Computed values

At the HSE06 level, oxygen vacancy with incorporated hydrogen near the interface of amorphous SiO$_2$ on amorphous InGaZnO$_4$, model 2 (in the amorphous InGaZnO$_4$, 6.6 Å away from interface 1) (remark: one site in one model; the passivant doesn't stay bonded at the defect; this method missed its lab check) shows an isotropic 69Ga hyperfine splitting constant of the atom bearing the most spin density, in the +2 charge state of 1527.6 MHz.
At the PBEsol + Boltzmann transport with a constant mean free path level, orthorhombic LaNiC$_2$ (lanthanum nickel carbide) (#38) (relaxed using the r2SCAN functional, a the shortest axis and c the longest) (remark: the same calculation in r2SCAN missed its lab check; a component's sign depends on the scattering that is assumed; so anisotropic that a polycrystal's value can lie far from the mean) shows an ordinary R$_H$ (B ∥ a, B → 0, 295 K) of 2.94 ×10⁻¹⁰ m³/C, an ordinary low-field Hall coefficient R$_H$ for B ∥ b at 295 K (negative for electrons) of -1.63 ×10⁻¹⁰ m³/C, an ordinary weak-field Hall coefficient at 295 K with the field along the c axis (negative for electron-like carriers) of -1.26 ×10⁻¹⁰ m³/C and a directional mean of the ordinary Hall coefficient for ω$_{cτ}$ ≪ 1 at 295 K (R$_H$ < 0 for electrons) of 0.015 ×10⁻¹⁰ m³/C.
At the rev-vdW-DF2 level, the reaction Al(CH3CH(CH2)CH3)(acac)* → Al(acac)* + CH3CH(CH2)CH3* on Al-terminated RuAl(100) (acac: acetylacetonate) (remark: this method missed its lab check) shows a transition-state energy relative to the adsorbed reactant of 1.03 eV.
According to r2SCAN, m-Hf$_{0.5}$Zr$_{0.5}$O$_2$ (space group P21/c) with substitutional Al at 3.12% and Y at 3.12% of cation sites plus charge-compensating vacancies at 1.56% of O sites (0 GPa, Hf$_{15}$Zr$_{15}$AlYO$_{63}$ quasirandom supercell, single configuration) has a one third of the trace of the static dielectric tensor at fixed strain of 18.8, a smallest principal component of the clamped static dielectric tensor of 16.0, an intermediate principal static κ at fixed strain of 19.8 and a largest principal static dielectric constant at fixed strain of 20.6.
According to PBEsol, tetragonal LaIrP (#109) (crystal structure from r2SCAN) has an average carrier speed at the Fermi level of 3.71 ×10⁵ m/s.
At the DD-RSH-CAM level, a W interstitial in alpha-aluminum oxide (remark: a lower state may be missing; spin-orbit coupling matters here, and is left out; less sure for a partly filled d or f shell; the host's gap may be too wide; the guest may have taken a host atom's site; this method missed its lab check) shows a (5+/4+) thermodynamic transition level above the valence band edge of 2.91 eV, a (5+/4+) thermodynamic transition level below the conduction band edge of 7.07 eV, a (4+/3+) thermodynamic transition level above the valence band edge of 4.16 eV, a (4+/3+) thermodynamic transition level below the conduction band edge of 5.82 eV, a (3+/2+) thermodynamic transition level above the valence band edge of 6.27 eV and a (3+/2+) thermodynamic transition level below the conduction band edge of 3.71 eV.
According to ωB97M-V/SMD//B3LYP-D4, Si-O bond breaking by H2O in the water-solvated Si(OSiH$_3$)(OH)F-OSiH$_3$ cluster model of SiO$_2$ (model with 3 extra explicit waters, reacting associatively in pure water) (remark: this method missed its lab check) has an electronic energy change from the isolated reactants to the product complex of -34.0 kJ mol⁻¹.
At the r2SCAN level, an In atom (bonded to 5 O at 2.00 to 2.56 Å) in amorphous In-Ga-Zn-O (In:Ga:Zn = 2:1:1) (quenched sample no. 1, free of defects) (remark: such values missed their lab check, which had only other elements; a learned potential made the glass) shows a C_Q (e²qQ/h) of ¹¹⁵In of -156 MHz and an electric-field-gradient (EFG) asymmetry η of 0.86.
According to PBEsol on HSE06 geometries, the mean line of the regular Hf atoms inside the amorphous HfO2 in a stack of HfO$_2$/Ge(001) interface (remark: one small model of the interface; the frozen core made Hf's shifts 21% too large in test molecules) has a σ of the initial-state Hf 4f core-level shifts over atoms of 0.28 eV.
According to scalar-relativistic r2SCAN, an isolated pair of neutral B and I atoms (lowest electronic state found, spin-unrestricted) has a total spin squared ⟨S²⟩ at an interatomic distance of 1.8 Å of 0.00 and a total spin squared ⟨S²⟩ at an interatomic distance of 2 Å of 0.00.
According to r2SCAN-D4//ωB97X-D3(BJ), gaseous Co(NH2)2 (name: diamidocobalt) (remark: not checked against measurements; not a one-electron transition, so may not be a spectrum's first strong band) has an EA_v of 0.92 eV.
At the TASK level, a Si dangling bond (backed by two O and one Si) near the interface of SiO2 on Si(111) (1.4 Å into the amorphous SiO2 from interface 1) (remark: one site in one model; shallow levels aren't counted) shows a stable charge state q for E$_F$ = E$_V$ (Si) of 1 e and a thermodynamically stable charge state for E$_F$ at the Si CBM of 0.00 e.
According to rev-vdW-DF2, the reaction EtCpH* → (EtCp)* + H* on Al/Co-terminated CoAl(110) (EtCpH: 1-ethylcyclopentadiene) (remark: not checked against measurements) has a reaction energy for separately adsorbed reactants and products of -0.24 eV.
According to r2SCAN+rVV10, the reaction Zr-O + HF → Zr-F + H-O of one molecule with one Zr-O bond in Zr$_2$Al$_2$O$_7$ in the amorphous state (at one 2.03 Å bond picked for a low transition state, with the attacked Zr bonded to 7 O, and the leaving O to 1 Al and 2 Zr at angles of 104° and 129° to the bond, in the product) (remark: a learned potential made the glass; other bonds change too; the molecule falls apart with no barrier; the attacked bond doesn't fully break) has a distance between the attacked Zr and the leaving O of 2.22 angstrom, a Zr–F distance (attacked atom to the molecule's F) of 2.62 angstrom, a separation of the migrating hydrogen from the molecule-derived fluorine of 2.03 angstrom and a distance between the leaving O and the transferred H of 1.01 angstrom.
At the harmonic transition-state theory on r2SCAN+rVV10//rev-vdW-DF2 level, the reaction CH3I* → CH3* + I* on Mo(110) (remark: the same calculation in rev-vdW-DF2 missed its lab check on barriers) shows a base-10 logarithm of the forward reaction rate constant in s⁻¹ at 200 °C of 10.8, a base-10 logarithm of the forward reaction rate constant in s⁻¹ at 300 °C of 11.2, a base-10 logarithm of the forward reaction rate constant in s⁻¹ at 400 °C of 11.5, a base-10 logarithm of the per-site reverse rate constant in s⁻¹ at 300 °C and unit coverages of -9.8 and a log10 of the reaction probability per gas-surface collision at 300 °C of 0.0.
At the HSE06 level, a vacant O site in monoclinic HfZrO$_4$ (HZO) (#7) (polar orthorhombic phase, Hf and Zr in alternate (001) planes, charge -1, spin 1/2, on the O site with 2 Hf and 2 Zr at a mean 2.19 Å, about C1 symmetry, nucleus: Hf with 6 O at 2.04 to 2.23 Å, 3.39 Å from the atom with the most spin) (remark: hardly checked against measurements for such a metal; the isotropic part lacks core polarization) shows an isotropic hyperfine coupling constant of ¹⁷⁷Hf of 60.8 MHz and an axial part (A∥ − A$_{iso}$)/2 of the ¹⁷⁷Hf hyperfine tensor of 5.01 MHz.
According to rev-vdW-DF2//r2SCAN+rVV10, the reaction O-H* + Ir(acac)3 → O-Ir(acac)2* + Hacac (first ligand exchange) on hydroxylated monoclinic HfO$_2$($\bar{1}$11) with 2.3 terminal and 2.3 bridging OH/nm² (surface cell area 1.31 nm²) (remark: r2SCAN+rVV10 missed its lab check on barriers; crowded by its periodic images) has an activation barrier relative to the adsorbed state of 1.67 eV and a reverse barrier (from the adsorbed state) of 2.35 eV.
At the r2SCAN+rVV10//rev-vdW-DF2 level, a (10$\bar{1}$0)-oriented surface of hexagonal VSi$_2$ (vanadium disilicide) (#180) (outer planes as cut: V2/Si/Si2/V at depths of 0.0/0.7/1.3/2.0 Å) (remark: not checked against measurements) shows a work function φ of 3.89 eV. In experiments on VSi2 (P6422), the work function is 4.63 eV (photoemission in ultrahigh vacuum).
According to RPBE, Mo6 cluster adsorbed on the bare TiN(111) surface with Ti termination (without surface reaction) (remark: the same calculation in r2SCAN+rVV10 missed its lab check; a larger cell may hold a lower, longer shape; the slab's magnetism may be an artefact) has an energy of the heaped or upright form less the flat-lying form of 0.97 eV.
At the optB86b-vdW on r2SCAN geometries level, vacancy-assisted Ge migration in cubic NiAl (nickel monoaluminide) (#221) (occupying the Ni lattice site, associated with a missing Ni atom) (remark: the same calculation in r2SCAN missed its lab check; an upper bound) shows a diffusion activation energy at constant vacancy concentration of 2.41 eV.
According to r2SCAN, the complex formed by a Mg substitutional on Si and a H interstitial in β-silicon nitride (charge 0, Cs symmetry, local vibrational mode: the 3rd highest of 3 found about its light atoms, mostly of atoms other than the defect's H, in a phonon gap) (remark: its lab check passed, but had no case like this; may lie within the host's longitudinal optical band) has a ν$_{harm}$(¹⁵N) − ν$_{harm}$(¹⁴N) for substitution of one N at a distance of 1.03 Å from the defect H of -10.5 1/cm.
At the DD-RSH-CAM level, a Si substitutional on O in cubic dysprosia (remark: an unsure finite-size correction; the host's gap may be too wide; 4f levels left out) shows a (6+/5+) thermodynamic transition level above the valence band edge of 2.82 eV and a (6+/5+) thermodynamic transition level below the conduction band edge of 3.91 eV.
At the ωB97M-V/SMD//B3LYP-D4 with no outer waters level, aqueous [Sn(SO4)(OH)2(H2O)3] (octahedral, singlet, ligand bound by 1 sulfuryl O; ligand, in any protonation state: sulfate) shows a Wiberg bond order from Sn to the ligand's sulfuryl O of 0.48, a smallest Sn–O(hydroxide) Wiberg bond index (WBI) of 0.66, a largest Wiberg index between tin and any coordinated OH⁻ of 0.67, a lowest Sn–H2O bond order (Wiberg) of 0.33 and a highest WBI among the Sn–H2O bonds of 0.36.
According to transition-state theory on rev-vdW-DF2//r2SCAN+rVV10, the reaction HfCl4 → HfCl3* + Cl* at a full inhibitor layer of butylphosphonic acid (bound by BuPO3H2 → PC4H10O3* + H*; 3.8 per nm²), less one molecule per cell, on bare C54-TiSi2(001) (1.57 nm² cell, gas at 10 Pa) (remark: not checked against measurements; an unconfirmed saddle; other bonds change too; the product can fall back, so it assumes a further step that takes 1 s; the slab has a lower form; with estimated vibrations) has a log10 of the net turnover frequency in s⁻¹ at 150 °C, neglecting competing reactions of -2.6, a log10 of the net turnover frequency in s⁻¹ at 250 °C, neglecting competing reactions of -2.2 and a log10 of the net turnover frequency in s⁻¹ at 350 °C, neglecting competing reactions of -3.0.